Computed values

Calculations on La₃Ag₄Au₂ (space group C2/m) with r²SCAN yield a calculated bandgap of 0.00 eV.

With r²SCAN, we obtain for Cr5Se8 (space group C2/m) (remark: metallic, and in good metals electrons carry most of the heat) a Pugh ratio (K/G) of 1.69, a longitudinal sound velocity of 4.30 km s⁻¹, a transverse speed of sound of 2.47 km s⁻¹, an average elastic wave velocity vm of 2.75 km s⁻¹, a Debye characteristic temperature of 299 K and a minimal lattice thermal conductivity (k_min) of 0.69 W m-1 K-1.

With r2SCAN+U, we obtain for Cs₄CaMn₃F₁₂ (space group Im3̄m) a hull distance of 2 meV per atom and a volumetric mass density of 4.77 g cm⁻³.

Calculations on Y₂ScNi (space group Imm2) with r²SCAN yield a volume of 24.1 Å3/atom.

With r2SCAN shifted to the HSE06 gap, we obtain for Cs₃TlNp₂O₉ (space group P3̄m1) a refractive index at 589 nm (E ⊥ c) of 2.35 and a real part of the refractive index for E ∥ c at 589 nm of 2.36.

Calculations on La₂Pt₄AgGa₃ (space group P4̄m2) with r²SCAN yield an electric field gradient Vzz at La of -5.65 ×10²¹ V/m², an asymmetry parameter η of the La EFG tensor of 0.85, an absolute value of eQV_zz/h at the lanthanum nucleus of 28.2 MHz and a frequency of the uppermost La NQR line of 5.57 MHz.

Calculations on MgTiI₄ (space group P2/m) with r2SCAN+U+rVV10 yield an in-plane me* of 4.6 m_e, an electron density-of-states effective mass of 3.5 m_e, an effective density of states for electrons at T = 300 K of 1.7e+20 per cm³, an energy difference from the first conduction band to the next with the same spin of 0.43 eV, an effective mass of holes of 3.1 m_e and an in-plane effective mass of holes of 2.1 m_e.

Calculations on Li10ZnP4S16 (space group P1) with r²SCAN yield a hull distance of 11 meV per atom, a cohesive energy of 3.52 eV per atom and a volumetric mass density of 2.07 g cm⁻³.

Calculations on PrRh₆Ge₄ (space group P6̄m2) with r²SCAN yield a real relative permittivity (n² − k²) at 633 nm of 1.4 and an absorptive part ε2 of the complex permittivity for 633 nm light of 22.

With r²SCAN, we obtain for Hf₆ZnGa₂ (space group P6̄2m) a distance between the nearest hafnium and zinc atoms of 2.69 Å and a distance between the nearest hafnium and gallium atoms of 2.85 Å.

With r2SCAN+rVV10, we obtain for Tc3Se4Cl (space group P-1) a hole effective mass at 12° from [11̄1̄] of 0.47 m_e, a m* of holes at 5° from the a-axis of 0.68 m_e and a hole effective mass at 22° from [111̄] of 1.2 m_e.

In the lab, GaTe (P63/mmc) shows a smallest direct gap of 1.45 eV (film, optical transmission). With GW (G₀W₀@r2SCAN), we obtain for hexagonal gallium telluride (space group P6₃/mmc) a calculated bandgap of 1.16 eV.